Computed values

Compound  Symmetry  System  Functional  Remark  Volume [Å³ per atom]  measured
Cr3WSb8  P422  -3.6% biaxial strain in the (110) plane  r²SCAN+rVV10  -  20  -
cubic Hf3N4  I-43d  -  r2SCAN  -  11  volume 10.75 Å³/atom (diffraction)
RhGaS  Pmn2_1  -2% uniaxial strain along [010]  AM05  -  16  -
Sc4HfTiIn6  I4/mmm  -  N12  doubtful  21  -
Cd2InBiO6  R3  -  r2SCAN  -  13  -
T′-La2CuO4  I4/mmm  -0.75% biaxial strain in the (100) plane  HISS  -  14  unstrained La2CuO4 (Cmce): volume 13.58 Å³/atom (diffraction)
MgLaIrGe2  I-4m2  -  HSE06  -  20  -
La2TaNb3Ru4  C222  -  r2SCAN  -  21  -
Sc2MnCo2Sn  P-3m1  -  r²SCAN+rVV10  -  16  -
Ca2LaTaO6  R-3  -  r2SCAN  -  14  -
Sc2ZrN2  Immm  -  r2SCAN  -  14  -
Rb4BeP2  R-3m  -  PET-OMat-S (machine-learned potential)  -  37  -
Lu2O2Te  P-3m1  -0.5% biaxial strain in the (10-10) plane  r2SCAN  -  18  -
In2O3  P31c  -  PBEsol  -  13  In2O3 (R-3c): volume 12.61 Å³/atom (diffraction)
V2NiSi  P4/mmm  -  HSE06  -  12  -
BeZnSe2  Pmc21  -  PBEsol  -  19  -
TiTaSi  P4/nmm  -  TM  -  16  -
ZrS  P4/nmm  -  PET-OMAD-S (machine-learned potential)  -  17  volume 19.88 Å³/atom (diffraction)
GeSi4C4Sn  I-4  -0.75% uniaxial strain along [001]  r2SCAN  -  13  -
Sr2Pt2InSi  P4mm  -  PBEsol  -  24  -
AsSeCl  C2/m  -  r²SCAN+D3(BJ)  -  24  -
LaNbO4  I4_1/amd  -  HSE06  -  16  LaNbO4 (C2/c): volume 13.95 Å³/atom (diffraction)
Ba2SnPbO6  C2/m  +2% uniaxial strain along [100]  MACE-MPA-0 (machine-learned potential)  -  16  -
BaSr2Ga3  P-1  -  r2SCAN  -  36  -